Calculated properties

Q: What does PBE give for a (001) thin film of cobalt (Co) (≈12-Å-thick layer)?
A: The work function is 4.64 eV.

Q: What does PBE give for chalcopyrite-type zinc germanium phosphide?
A: The formation energy is -0.22 eV/atom.
In the lab, it shows a formation enthalpy of -96.7 kJ/mol.

Q: What does PBE give for a neutral Sb-site vacancy (next to 4 Ga) in rhombohedral ordered Ga0.75Al0.25As0.5Sb0.5 [R3m] (pure-element reservoirs, 32-atom supercell)?
A: The formation energy is 2.31 eV.

Task: estimate the HSE06@PBE result for orthorhombic Ga3PAs2 [Imm2].
Answer: calculated band gap 1.33 eV

Task: estimate the r2SCAN result for AlGa2N3 [Fmm2].
Answer: calculated band gap 1.60 eV
As measured, AlGa2N3 (alloy, P63mc) has a band gap of 4.09 eV (film, photoluminescence peak).

Task: estimate the PBE result for the (1 0 0) facet of tetragonal LaGeSi [I-4m2] (6.4 Å thick film).
Answer: mean distance to the nearest neighbour 2.689 Å, distance between the film's outermost nuclei 5.144 Å and shortest distance between two atoms 2.393 Å

Q: What does PBE+D3(BJ) give for a sheet of In2SeS [P63mc] (2 layers)?
A: The mean distance to the nearest neighbour is 2.593 Å, the height between the outermost atoms is 13.53 Å and the mean spacing of the layers is 8.252 Å.

Task: estimate the MACE-MPA-0 (machine-learned potential) result for the (11-20) surface of AgCuAl2 [R3m] (7.2 Å film).
Answer: surface energy 0.95 J/m2

Q: What does AM05 give for the (110) surface of HfTiGe2Si2 [F222] (8.7 Å film)?
A: The density of states within about 0.2 eV of the Fermi level is 0.533 states/eV per atom.

Q: What does r2SCAN give for FeNi2 [I4/mmm]?
A: The calculated band gap is 0.00 eV.

Task: estimate the HSE06 result for chalcopyrite magnesium germanium arsenide.
Answer: calculated smallest direct gap 1.504 eV

Q: What does PBEsol give for a neutral Tl-site vacancy in tetragonal thallium tetrafluoroaluminate (TlAlF4) [I4/mcm] (pure-element reservoirs, 24-atom supercell)?
A: The formation energy is 2.85 eV.

Task: estimate the revPBE result for trigonal Co2AlSi2 [P-3m1] (remark: doubtful: it includes the strain energy of another functional's geometry).
Answer: formation energy -0.47 eV/atom

Task: estimate the LDA result for Bi substituting for Te (site 2 of 2) in monoclinic Cd7S5Te2 [Cm] (sublattice concentration 1/6).
Answer: lattice constant a 7.230 Å, lattice constant b 4.174 Å, lattice constant c 24.46 Å, mean distance from the doped site to its 4 nearest neighbours 2.755 Å and change in volume per atom 0.080 %

Q: What does PBEsol give for the (1 1 1) facet of cuprite (cuprous oxide) (4.8 Å thick film)?
A: The electron affinity is 4.41 eV.
In the lab, Cu2O (cuprite, Pn-3m) shows an electron affinity of 3.3 eV (approximate).

Task: estimate the rev-vdW-DF2 result for P substituting for S in trigonal HfSSe [P-3m1] (12.5% P substitution) (remark: doubtful).
Answer: net spin moment of the cell 0.208 μB and largest spin moment on one atom 0.028 μB